{"formula": "LiCo2GaS4", "sg": "I-42m", "xc": "hybrid DFT (HSE06)", "lowest optical phonon at the zone centre (negative if imaginary) [cm⁻¹]": 122.9}
{"formula": "rutile germanium(IV) oxide", "sg": "#136", "case": "+4.5% shear deformation between [001] and [110]", "xc": "DFT (r2SCAN)", "lowest optical phonon at the zone centre (negative if imaginary) [cm⁻¹]": 165.5, "mean electronic relative permittivity": 4.015, "long-wavelength refractive index (mean over directions)": 2.004, "expt.": "unstrained GeO2 (P42/mnm): electronic permittivity = 4.1 (in the basal plane); unstrained GeO2 (tetragonal, rutile, P42/mnm): refractive index = 2.05"}
{"formula": "L12 AgCu₃", "xc": "PET-OMAD-S (machine-learned potential)", "lowest optical phonon at the zone centre (negative if imaginary) [cm⁻¹]": 131.4}
{"formula": "Br₂CdFTl", "sg": "#11", "case": "-1% equibiaxial strain in (001)", "xc": "r2SCAN+rVV10", "lowest optical phonon at the zone centre (negative if imaginary) [cm⁻¹]": 36.24}
{"formula": "CdMgSeTe", "sg": "#24", "xc": "DFT-PBEsol", "lowest optical phonon at the zone centre (negative if imaginary) [cm⁻¹]": 43.71}
{"formula": "MnSnS4", "sg": "P2/m", "case": "+4.5% shear strain between [010] and [001]", "xc": "r2SCAN+rVV10", "lowest optical phonon at the zone centre (negative if imaginary) [cm⁻¹]": 104.3}
{"formula": "O₆Sr₂TiZr", "sg": "#12", "case": "+0.8% equibiaxial strain in (001)", "xc": "DFT-PBEsol", "lowest optical phonon at the zone centre (negative if imaginary) [cm⁻¹]": 49.61, "mean electronic relative permittivity": 5.368, "long-wavelength refractive index (mean over directions)": 2.317}
{"formula": "Ba2As", "sg": "I4/mmm", "case": "-1.5% biaxial strain in the (100) plane", "xc": "DFT-PBEsol", "lowest optical phonon at the zone centre (negative if imaginary) [cm⁻¹]": 20.93}
{"formula": "Pd2AuIn3", "sg": "P-3m1", "xc": "hybrid DFT (HSE06)", "lowest optical phonon at the zone centre (negative if imaginary) [cm⁻¹]": 47.25}
{"formula": "Al₃C₂NTi₆", "sg": "#8", "case": "+2.4% equibiaxial strain in (010)", "xc": "MACE-MPA-0 (machine-learned potential)", "lowest optical phonon at the zone centre (negative if imaginary) [cm⁻¹]": 143.2}
{"formula": "CdMg₂O₃", "sg": "#164", "xc": "DFT (r2SCAN)", "lowest optical phonon at the zone centre (negative if imaginary) [cm⁻¹]": 131.2, "mean lattice thermal conductivity at 300 K [W/(m K)]": 10.50, "lattice thermal conductivity across the c axis at 300 K [W/(m K)]": 11.66, "mean lattice thermal conductivity at 300 K with a single isotope of each element [W/(m K)]": 10.85}
{"formula": "CoMn", "sg": "#51", "case": "-0.5% equibiaxial strain in (001)", "xc": "HSEsol", "lowest optical phonon at the zone centre (negative if imaginary) [cm⁻¹]": 168.4}
{"formula": "Hf₆NiSb₂", "sg": "#189", "case": "at the lattice parameters of Hf₆NiGa₂", "xc": "DFT-PBEsol", "lowest optical phonon at the zone centre (negative if imaginary) [cm⁻¹]": 88.98}
{"formula": "NiPt", "sg": "#166", "case": "(112̄0)-plane biaxial strain: +1%, cell clamped out of plane", "xc": "DFT (r2SCAN)", "lowest optical phonon at the zone centre (negative if imaginary) [cm⁻¹]": 123.2}
{"formula": "B2 MnPd", "sg": "Pm-3m", "case": "+2.4% biaxial strain in the (001) plane, other dimensions held", "xc": "MACE-MPA-0 (machine-learned potential)", "remark": "not the ground state", "lowest optical phonon at the zone centre (negative if imaginary) [cm⁻¹]": 162.2}
{"formula": "W2Ta2C3", "sg": "C2/m", "xc": "hybrid DFT (HSE06)", "lowest optical phonon at the zone centre (negative if imaginary) [cm⁻¹]": 115.3}